According to PET-OMat-S (machine-learned potential), MnCo2Ge (space group Fm-3m) (at 7.5 GPa) (remark: without LO-TO splitting) has a highest zone-center phonon of 282 cm⁻¹.

At the rVV10 level, PtN$_{2}$O$_{2}$ (space group R$\bar{3}$m) (at 3 GPa) (remark: without LO-TO splitting) shows a highest zone-center phonon of 2323 cm⁻¹.

According to DFT (r2SCAN), CdZn$_{6}$S$_{7}$ (space group R3m) (remark: without LO-TO splitting) has a highest zone-center phonon of 348 cm⁻¹.

According to DFT (PBEsol), AgCu (space group P4/nmm) (remark: without LO-TO splitting) has a highest zone-center phonon of 222 cm⁻¹.

According to DFT (PBEsol), MnCoP4 (space group P2/m) (remark: without LO-TO splitting) has a highest zone-center phonon of 472 cm⁻¹.

At the rigid-ion Morse (force field) level, rutile SnO2 (space group P42/mnm) (+3% biaxial strain in the (100) plane, other dimensions held) (remark: without LO-TO splitting) shows a highest zone-center phonon of 786 cm⁻¹. When unstrained SnO2 (rutile (cassiterite), P42/mnm) is measured, the highest zone-centre phonon is 773 cm⁻¹ (Raman).

According to r2SCAN+rVV10, MoWSe$_{2}$Te$_{2}$ (space group P3m1) (remark: without LO-TO splitting) has a highest zone-center phonon of 324 cm⁻¹.

At the DFT (r2SCAN) level, Pd$_{4}$S (space group P$\bar{4}$2$_{1}$c) (+3.6% uniaxial strain along [100], other dimensions held) (remark: without LO-TO splitting) shows a highest zone-center phonon of 300 cm⁻¹.

According to GFN1-xTB (tight binding), GaAl3P3Sb (space group Amm2) (remark: without LO-TO splitting) has a highest zone-center phonon of 384 cm⁻¹.

According to r2SCAN+D3(BJ), AlSiS (space group R$\bar{3}$m) (at 4 GPa) (remark: without LO-TO splitting) has a highest zone-center phonon of 550 cm⁻¹.

At the DFT (PBEsol) level, BeZnTe$_{2}$ (space group P3m1) (remark: without LO-TO splitting) shows a highest zone-center phonon of 463 cm⁻¹.

At the DFT (PBEsol) level, RbAgSi$_{2}$ (space group P4/mmm) (remark: without LO-TO splitting) shows a highest zone-center phonon of 682 cm⁻¹.

According to rev-vdW-DF2, SnGeS2 (space group Pm) (remark: without LO-TO splitting) has a highest zone-center phonon of 266 cm⁻¹.

According to DFT (r2SCAN), Cd$_{3}$ZnS$_{2}$Te$_{2}$ (space group P3m1) (at 4.5 GPa) (remark: without LO-TO splitting) has a highest zone-center phonon of 332 cm⁻¹.

According to DFT (PBEsol), Rb$_{2}$H$_{2}$Te (space group C2/c) (remark: without LO-TO splitting) has a highest zone-center phonon of 4052 cm⁻¹.

At the DFT (r2SCAN) level, Ag$_{2}$B$_{2}$SeTe$_{3}$ (space group C2) (remark: without LO-TO splitting) shows a highest zone-center phonon of 546 cm⁻¹.

At the PET-OMat-S (machine-learned potential) level, LiIn$_{2}$SbS$_{2}$ (space group I$\bar{4}$m2) (remark: without LO-TO splitting) shows a highest zone-center phonon of 334 cm⁻¹.

At the rVV10 level, CaAgSCl (space group R$\bar{3}$m) (remark: without LO-TO splitting) shows a highest zone-center phonon of 284 cm⁻¹.

At the hybrid DFT (HSE06) level, BaSbO3 (space group R-3) (-0.75% biaxial strain in the (11-20) plane) (remark: without LO-TO splitting) shows a highest zone-center phonon of 652 cm⁻¹. When unstrained BaSbO3 (breathing-distorted cubic perovskite, Fm-3m) is measured, the highest zone-centre phonon is 672 cm⁻¹ (powder, Raman scattering).

According to DFT (r2SCAN), CrNi$_{5}$ (space group Cmmm) (remark: without LO-TO splitting) has a highest zone-center phonon of 293 cm⁻¹.

At the hybrid DFT (HSE06) level, Au2AgZn (space group P4/mmm) (remark: without LO-TO splitting) shows a highest zone-center phonon of 166 cm⁻¹.

According to DFT (PBEsol), Zn$_{3}$Ag (space group Cmmm) (remark: without LO-TO splitting) has a highest zone-center phonon of 202 cm⁻¹.

At the DFT (r2SCAN) level, CdZn$_{3}$Se$_{3}$Te (space group Pmm2) (+2.4% uniaxial strain along [010]) (remark: without LO-TO splitting) shows a highest zone-center phonon of 216 cm⁻¹.

At the DFT (PBEsol) level, zinc-blende ZnSe (space group F-43m) (+2% biaxial strain in the (110) plane) (remark: without LO-TO splitting) shows a highest zone-center phonon of 203 cm⁻¹. Experiment gives unstrained ZnSe (zinc blende, F-43m) a highest zone-centre phonon of 205 cm⁻¹ (powder, 300 K, Raman scattering).

According to DFT (r2SCAN), In$_{4}$AlGaN$_{6}$ (space group Pm) (+2% uniaxial strain along [100], other dimensions held) (remark: without LO-TO splitting) has a highest zone-center phonon of 667 cm⁻¹.

According to PET-MAD-S 1.6 (machine-learned potential), ZrTiTa$_{2}$Si$_{2}$ (space group P4mm) (remark: without LO-TO splitting) has a highest zone-center phonon of 379 cm⁻¹.

According to PET-OMat-S (machine-learned potential), Cu$_{2}$SiO$_{4}$ (space group I$\bar{4}$2d) (+0.8% biaxial strain in the (001) plane) (remark: without LO-TO splitting) has a highest zone-center phonon of 857 cm⁻¹.

At the DFT (PBEsol) level, Hf$_{3}$Si$_{4}$C$_{7}$ (space group R3m) (remark: without LO-TO splitting) shows a highest zone-center phonon of 848 cm⁻¹.

According to SevenNet-l3i5 (machine-learned potential), TaTi$_{2}$MoCo$_{2}$ (space group Fmm2) (remark: without LO-TO splitting) has a highest zone-center phonon of 308 cm⁻¹.

According to hybrid DFT (HSE06), RbAsCl$_{3}$F (space group P1) (remark: without LO-TO splitting) has a highest zone-center phonon of 642 cm⁻¹.

At the SevenNet-0 (machine-learned potential) level, ScNi$_{2}$Ga$_{2}$ (space group I4/mmm) (remark: without LO-TO splitting) shows a highest zone-center phonon of 276 cm⁻¹.

According to MACE-MPA-0 (machine-learned potential), CuPtAl$_{2}$ (space group Cmmm) (remark: without LO-TO splitting) has a highest zone-center phonon of 306 cm⁻¹.